Simulation summary

formula, space group, system, method, remark, result, observed
tetragonal Cs3MnBr5, I4/mcm, -, PBE, -, magnetic moment 0.00 Bohr magnetons per atom, -
K2NaInAs2, Ibam, -, "PBEsol, quasi-harmonic to first order", -, average linear thermal expansion coefficient at room temperature (PBEsol) 27.5 ppm/K; thermodynamic Gruneisen parameter γ_th from PBEsol at room temperature 1.30; PBEsol temperature derivative of pressure at constant volume at room temperature 1.80 MPa/K, -
tetragonal Th6IrZn2, I4/m, -, PBE, -, atomic volume 26.7 A^3/atom, -
tetragonal SrPd2ZnGa, I4mm, -, r2SCAN, -, enthalpy of formation -0.65 eV atom⁻¹, -
triclinic MgVO3, P-1, -, r2SCAN, -, magnetic moment 0.00 Bohr magnetons per atom, -
tetragonal KMnP, P4/nmm, -, PBE, -, crystal density 2.49 g cm⁻³; energy above the lowest-energy combination of other phases -38 meV/atom; energy of cohesion 3.21 eV atom⁻¹; total density of states (TDOS) at E_F 0.35 per eV per atom, -
hexagonal LiBaAs, P6_3/mmc, -, HSE06, -, magnetic moment 0.00 Bohr magnetons per atom, -
VO, Pmmn, -, HSE06+D3, -, magnetic moment 0.00 Bohr magnetons per atom, -
cubic LiFe5O8 (lithium ferrite), F-43m, -, r2SCAN+U, -, largest atomic magnetic moment 3.96 μB; J_s 1.18 T; ferromagnetic stabilization energy relative to the lowest competing magnetic order -126 meV per magnetic atom, LiFe5O8 (P4332): saturation magnetisation = 0.39 T (saturation)
monoclinic U3O5F2, C2/m, -, r2SCAN, -, crystal density 10.50 g cm⁻³; energy of cohesion 6.96 eV atom⁻¹, -
tetragonal Fe5Si2P, I4/mcm, -, r2SCAN, -, largest atomic magnetic moment 2.27 μB; J_s 1.31 T; absolute spin polarisation at the Fermi level 61 %; ferromagnetic stabilization energy relative to the lowest competing magnetic order 26 meV per magnetic atom, -
tetragonal ScNi4Al8, I4/mmm, -, r2SCAN, -, atomic volume 13.8 A^3/atom, -
tetragonal LiMn4AlAs4, I-42m, -, r2SCAN, -, crystal density 4.47 g cm⁻³; energy of cohesion 3.44 eV atom⁻¹, -
monoclinic Y3SbSe6, C2/m, -, r2SCAN+rVV10, -, crystal density 4.94 g cm⁻³; energy above the lowest-energy combination of other phases 54 meV/atom; energy of cohesion 4.87 eV atom⁻¹, -
monoclinic TlCr5Te6Se2, C2/m, -, PBE, -, magnetic moment 1.07 Bohr magnetons per atom, -
rhombohedral BeCN2, R-3c, -, r2SCAN, -, atomic volume 9.8 A^3/atom, -
CsP3O8, P1, -, r2SCAN, -, ion-clamped dielectric constant (r²SCAN) 2.14, -
hexagonal Sc3CoAl3Si2, P-62m, -, r2SCAN, -, crystal density 3.72 g cm⁻³; energy above the lowest-energy combination of other phases -48 meV/atom; energy of cohesion 4.84 eV atom⁻¹; total density of states (TDOS) at E_F 0.30 per eV per atom, -
monoclinic Cs3NiSiO5, P2_1/m, -, r2SCAN+U, -, crystal density 4.25 g cm⁻³; energy above the lowest-energy combination of other phases 58 meV/atom, -
Pa2RuSb4, P-4m2, -, PBE, -, atomic volume 25.4 A^3/atom, -
orthorhombic ZrI2Br, Amm2, -, HSEsol, -, magnetic moment 0.00 Bohr magnetons per atom, -
tetragonal EuCoGa5, P4/mmm, -, r2SCAN, -, atomic volume 17.4 A^3/atom, -
Ca2BiF7, Fmm2, -, HSE06, -, atomic volume 13.7 A^3/atom, -
orthorhombic magnesium tin nitride, -, -, HSE06, -, theoretical bandgap energy 2.27 eV, "MgSnN2 (alloy, Fm-3m): band gap = 2.3 eV"
cubic Rb2GaAlF6, Fm-3m, -, r2SCAN, -, atomic volume 16.1 A^3/atom, -
PbCdTeO6, P42nm, -, r2SCAN+rVV10, -, magnetic moment 0.00 Bohr magnetons per atom, -
monoclinic YBi2O3Cl3, P2_1/m, (001) slab, r2SCAN+rVV10, -, surface energy per unit area 0.20 J/m^2, -
cubic Ru2SiS4, Fd-3m, -, r2SCAN, -, crystal density 5.05 g cm⁻³; energy above the lowest-energy combination of other phases 294 meV/atom; energy of cohesion 4.57 eV atom⁻¹, -
CsRhSn2S6, C2/m, -, PBE, -, atomic volume 30.2 A^3/atom, -
orthorhombic Er4Y3Ir2Po2, Imm2, -, r2SCAN, -, crystal density 9.65 g cm⁻³; energy above the lowest-energy combination of other phases -1 meV/atom; total density of states (TDOS) at E_F 0.65 per eV per atom, -
trigonal NaMnTiBr6, P312, -, r2SCAN+U+rVV10, the magnetic order is undecided, magnetic moment 0.00 Bohr magnetons per atom, -
tetragonal Cs2LiFeO4, I-4m2, -, r2SCAN, -, crystal density 4.55 g cm⁻³; energy above the lowest-energy combination of other phases 65 meV/atom; energy of cohesion 4.00 eV atom⁻¹, -